Calculated properties

Formula  Space group  Functional  Volume [Å³ per atom]  experiment
silver carbonate  C2/m  optB86b-vdW  12.7  Ag2CO3 (P21/m): volume = 12.57 Å³/atom (diffraction)
SrRhH7  P2/c  DFT (LDA)  8.8  -